Calculated properties

Compound  Space group  Case  Theory  Result  experimental value
RbFePtF6  F-43m  -  r2SCAN linear response, Monte Carlo  T_C (linear response) 572 K  -
FePtGe2  P21/m  -  r²SCAN  r²SCAN-calculated μ_0M_s 0.00 T  -
NbTl3Te4  I-43m  -  HSE06  heat of formation -0.40 eV/atom  -
TiSrTeO6  P312  -  HSE06  magnetization M 0.00 Bohr magnetons per atom  -
Mn4SnTe5  I4/mmm  -  r2SCAN+rVV10  maximum local magnetic moment 4.16 μ_B; net magnetization 0.00 T; modulus of the electron spin polarization P(E_F) 0.0 %; energy advantage of parallel spin alignment over the best alternative arrangement -344 meV per magnetic atom  -
CoO2  P-31m  -  r2SCAN+rVV10  volume per atom 8.3 Å³/atom  CoO2 (Cm): volume = 10.12 Å³/atom (diffraction)
PbCsF3  R3c  -  HSE06+D3  magnetization M 0.00 Bohr magnetons per atom  -
In2LiSbO6  P21  pH: 7  a Pourbaix diagram (r2SCAN, with tabulated energies of ions and oxides)  ΔG_pbx (pH 7, 1.23 V) 0.10 eV/atom; fraction of atoms, not counting oxygen and hydrogen, that pass into solution or the gas phase at pH 7 and a potential of 1.23 V 25 %; volume of O-bearing solid corrosion products normalized to the volume of material consumed (pH 7, 1.23 V) 1.1  -
AlLuF6  Cmmm  -  r²SCAN  theoretical density 4.78 g/cm³; signed distance to the hull of all other phases (positive above) 78 meV/atom; E_coh 5.70 eV/atom  -
RhCoBa2O6  Fm-3m  -  r2SCAN+U  heat of formation -1.93 eV/atom  -
CdMg3S4  Pm-3m  -  HSEsol  magnetization M 0.00 Bohr magnetons per atom  -
Cr2K2NF5  P4/mmm  -  r2SCAN+U  heat of formation -2.38 eV/atom  -
InS  Pccn  -  PBE  theoretical density 4.32 g/cm³; E_coh 3.21 eV/atom  InS (Pnnm): density = 5.18 g/cm³
BiCaO2Cl  P21/m  -  r2SCAN+rVV10  theoretical density 5.42 g/cm³; signed distance to the hull of all other phases (positive above) -56 meV/atom; E_coh 4.64 eV/atom  -
TaHfBiS6  R3  -  r²SCAN  magnetization M 0.00 Bohr magnetons per atom  -
RbCu2I3  Cmcm  -  r2SCAN+rVV10  calculated E_g 2.65 eV  -
CdSe  Fm-3m  -  HSEsol  calculated E_g 0.22 eV  CdSe (phase not stated): band gap = 1.7 eV (bulk macrocrystals)
AuCs2Br  R-3m  -  r2SCAN+rVV10  magnetization M 0.00 Bohr magnetons per atom  -
SnCaN2  I41/amd  -  r²SCAN  volume per atom 13.3 Å³/atom  -
half-Heusler PdYSb  -  -  r²SCAN  energy needed to release solid antimony 1.87 eV per Sb atom; relative mass loss Δm/m_0 for the first Sb removal step 28.8 %  -
BaSrAg2P2  Pmma  -  HSEsol  calculated min. direct gap 0.77 eV; theoretical density 5.80 g/cm³; signed distance to the hull of all other phases (positive above) 9 meV/atom  -
HfBaN2  P4/nmm  -  r²SCAN  volume per atom 17.9 Å³/atom  -
OsNiAgO4  P2/m  -  r2SCAN+U  calculated E_g 0.36 eV  -
Mg3Ba2Li  R-3m  -  r²SCAN  theoretical density 2.84 g/cm³; signed distance to the hull of all other phases (positive above) 18 meV/atom; E_coh 1.85 eV/atom; DOS(E_F) 1.00 per eV per atom  -
Al2Tc  I4/mmm  -  r²SCAN  theoretical density 5.88 g/cm³; signed distance to the hull of all other phases (positive above) 69 meV/atom; E_coh 4.94 eV/atom; DOS(E_F) 0.65 per eV per atom  -
β-AuTi3  Pm-3n  -  r²SCAN  bulk modulus K 149 GPa  -
PtK35F39  P4/m  nonmagnetic calculation  r2SCAN+rVV10  heat of formation -2.87 eV/atom  -
Mn3Sr2PN3  Imm2  -  r²SCAN  maximum local magnetic moment 3.33 μ_B; net magnetization 0.00 T; modulus of the electron spin polarization P(E_F) 0.0 %; energy advantage of parallel spin alignment over the best alternative arrangement -419 meV per magnetic atom  -
PtRb2  Fm-3m  -  r²SCAN  calculated E_g 1.74 eV  -
Mn3LiAsTe2  P21/m  -  r²SCAN  heat of formation -0.65 eV/atom  -
orthorhombic PdS2  Pbca  -  r2SCAN+rVV10  theoretical density 4.95 g/cm³; signed distance to the hull of all other phases (positive above) -30 meV/atom; E_coh 3.88 eV/atom  density = 4.91 g/cm³
TbHO  Pnma  -  PBE  volume per atom 12.5 Å³/atom  -